HSE run on Ga2O4Zn, isolated sheet finished: theoretical band gap = 2.32 eV
HSE06@PBE run on AlAs2Ga2P [I-4m2], +3% biaxial strain in the (001) plane, other dimensions held finished: theoretical band gap = 1.23 eV
DFT-LDA run on CdSe2Zn [Cm] finished: theoretical band gap = 0.53 eV; vs experiment: CdSe2Zn (alloy, F-43m): band gap = 2.1 eV (experimental value quoted from Adachi's 2009 compilation)
HSE run on TaVMoO8 [Cm], +2% uniaxial strain along [001], other dimensions held finished: theoretical band gap = 2.33 eV